Calculated properties

At the PET-OMAD-S (machine-learned potential) level, In [I-43d] (-3% biaxial strain in the (001) plane, other dimensions held) shows a strain energy Es of 14.60 meV/atom and an average in-plane stress (tensile positive) of -3.284 GPa. At the GGA-PBE level, Cd2ZnSe3 [P3m1] shows a K0 of 48 GPa. At the optB88-vdW level, CuBiH4 [Cmmm] (under 2 GPa pressure) shows a density of states at the Fermi level of 0.199 states/eV per atom. According to GGA-PBE, lanthanum yttriate (LaYO3) [P-3m1] ([11-20], [1-100] shear strain component = +3.38%) has a strain energy Es of 1.952 meV/atom and a τ_shear of 1.217 GPa. According to GGA-PBE, ZrSi3O8 [C2/m] has a directional harmonic mean hole mass ⟨1/mh*⟩⁻¹ of 1.616 mₑ. According to MACE-MPA-0 (machine-learned potential), Ti4CoIr3Sb4 [P-43m] has a volume per atom of 19.0 Å3/atom. According to revPBE, GeSi3 [P3m1] (under 0.5 GPa pressure) has a lowest optical phonon frequency at Γ (imaginary shown as negative) of 87.72 cm-1. According to GGA-PBE, indium(III) arsenide (InAs) (-1% biaxial strain parallel to (001)) has a strain energy Es of 1.490 meV/atom and an average in-plane stress (tensile positive) of -0.711 GPa. According to r²SCAN, HfGeTi2O8 [Pmm2] has a volume per atom of 11.3 Å3/atom. According to GGA-PBEsol, hafnium titanate (HfTiO4) [P21/c] has an E_form of -3.37 eV per atom. When HfTiO4 (orthorhombic alpha-PbO2 type, disordered, Pbcn) is measured, the formation enthalpy is -2034 kJ/mol, or -3.513 eV/atom (powder, 298 K, oxide-melt solution calorimetry with tabulated oxide enthalpies). According to SevenNet-l3i5 (machine-learned potential), Mg5S4Te [I4/m] (remark: without LO-TO splitting) has a top zone-centre optical mode of 299 cm-1. At the GGA-PBE level, CdMnSeTe [P3m1] shows a D_calc of 5.061 g/cm3, a mean NN distance of 2.655 Å, a unit-cell parameter a of 4.438 Å, a lattice constant c of 14.39 Å and an average Mn-site bond length (4 nearest neighbors) of 2.674 Å. At the MACE-MPA-0 (machine-learned potential) level, Ca2CoAg [P4/mmm] (+2% biaxial strain parallel to (001)) shows a strain energy Es of 3.120 meV/atom and an average in-plane stress (tensile positive) of 1.040 GPa. According to GGA-PBEsol, VMoN2 [P-6m2] has a D_calc of 7.941 g/cm3, a mean NN distance of 2.090 Å, a unit-cell parameter a of 2.790 Å, a lattice constant c of 5.424 Å and an average V-site bond length (6 nearest neighbors) of 2.073 Å. At the GGA-PBEsol level, SnGeSi2O8 [Pmmm] shows a theoretical Eg (direct) of 1.953 eV. According to PBE+U, Cs2BaV4O12 [P4/mmm] (remark: doubtful) has an electron band mass of 2.82 mₑ.